First-principles data

We ran r²SCAN+D3(BJ)-ATM on K1 O1 S2 V2 [P4/mmm, #123] and found that its average volume per atom is 18 Å^3/atom.
We ran GGA-PBEsol on TlRbLa2O4 [P-6m2] and found that its average volume per atom is 19 Å^3/atom.
We ran r²SCAN+rVV10 on C3 Ge2 Si4 Sn1 [Imm2, #44] (-1% isotropic strain within the (100) plane) and found that its average volume per atom is 16 Å^3/atom.
When C20 F18 N4 [P-1, #2] is calculated with r²SCAN+D3(BJ), the average volume per atom is 12 Å^3/atom.
We ran r2SCAN meta-GGA on URh2Ge2 [I4/mmm] and found that its average volume per atom is 18 Å^3/atom.
We ran GGA-PBEsol on C1 La1 Mn2 Si2 [P4/mmm, #123] (ferromagnetic order) and found that its average volume per atom is 14 Å^3/atom.
When S3 Te1 Ti2 [P3m1, #156] (under 2 GPa) is calculated with optB88-vdW, the average volume per atom is 21 Å^3/atom.
When Ni3GeTe4 [I-42m] is calculated with r2SCAN meta-GGA, the average volume per atom is 24 Å^3/atom.
When Al4 Ir1 Rh3 [P4/mmm, #123] is calculated with GGA-PBEsol, the average volume per atom is 13 Å^3/atom.
We ran PET-MAD-S 1.6 (machine-learned potential) on Au2 Hg1 S1 Se3 Si1 [Cm, #8] and found that its average volume per atom is 25 Å^3/atom.
When Co1 Ni3 Ta1 Zr1 [Cm, #8] (Cm ordered phase, 33% dissimilar pairs) is calculated with r2SCAN meta-GGA, the average volume per atom is 13 Å^3/atom.
We ran GGA-PBEsol on Cr1 Hf2 [C2/m, #12] and found that its average volume per atom is 18 Å^3/atom.
We ran MACE-MPA-0 (machine-learned potential) on Lu3PtAu2 [P4/mmm] and found that its average volume per atom is 21 Å^3/atom.
We ran SevenNet-0 (machine-learned potential) on O5 Sn2 Te1 [P-42_1c, #114] and found that its average volume per atom is 18 Å^3/atom.
When Ba1 Nb1 Sb2 [R-3m, #166] is calculated with GGA-PBEsol, the average volume per atom is 29 Å^3/atom.
We ran GGA-PBEsol on As2 Ca1 Cu2 Sr1 [P-3m1, #164] and found that its average volume per atom is 20 Å^3/atom.
When Ge6 Hf1 Ni6 [P6/mmm, #191] is calculated with PET-OMat-S (machine-learned potential), the average volume per atom is 14 Å^3/atom.
We ran r2SCAN meta-GGA on Nb11 Ta1 [Cmmm, #65] (under 6 GPa) and found that its average volume per atom is 17 Å^3/atom.
When Ga2AlP3 [Cm] (Cm order with 50% unlike pairs) is calculated with GFN1-xTB (tight binding), the average volume per atom is 22 Å^3/atom.
We ran HSE06+D3 on SeO3 (selenium trioxide) [Cmcm, #63] and found that its average volume per atom is 21 Å^3/atom. Experimentally, SeO3 (P-421c) has a volume of 15.32 Å³/atom (diffraction).
When MnFe2Ni [P4/mmm] is calculated with PET-OMat-S (machine-learned potential), the average volume per atom is 11 Å^3/atom.
We ran r²SCAN+rVV10 on Ga3 Se2 Te2 [C2/m, #12] and found that its average volume per atom is 24 Å^3/atom.
When BaAl4 [I4/mmm] (+1.5% biaxial strain in the (001) plane) is calculated with GGA-PBEsol, the average volume per atom is 23 Å^3/atom.
When LaFeSe3 [Pnma] is calculated with GGA-PBEsol, the average volume per atom is 21 Å^3/atom.
We ran HSE06+D3(BJ) on 1T-niobium disulfide (under 1.5 GPa) and found that its average volume per atom is 17 Å^3/atom.
We ran r2SCAN meta-GGA on Mg2Pt2ZnIn [P-4m2] (at 4 GPa) and found that its average volume per atom is 19 Å^3/atom.
When Ge6 Nb1 V2 [C222, #21] (-2.25% isotropic strain within the (010) plane) is calculated with r2SCAN meta-GGA, the average volume per atom is 15 Å^3/atom.
When Hf1 Pd1 Si1 [Pnma, #62] (+3% isotropic strain within the (001) plane) is calculated with GGA-PBEsol, the average volume per atom is 16 Å^3/atom. Experimentally, unstrained Hf1 Pd1 Si1 (Pnma) has a volume of 16.05 Å³/atom (diffraction).
We ran r²SCAN+rVV10 on Al1 Mo2 Rh1 [P4/mmm, #123] and found that its average volume per atom is 15 Å^3/atom.
When Cu4In2Al2S6TeSe [P1] (at 1 GPa) is calculated with GGA-PBEsol, the average volume per atom is 20 Å^3/atom.
We ran r2SCAN meta-GGA on Cu1 S4 Zn3 [P-43m, #215] (under uniaxial strain of +2% in the [111] direction) and found that its average volume per atom is 19 Å^3/atom.
When Al1 Hf1 Pd6 [Cmmm, #65] (ordered Cmmm structure) is calculated with r2SCAN meta-GGA, the average volume per atom is 15 Å^3/atom.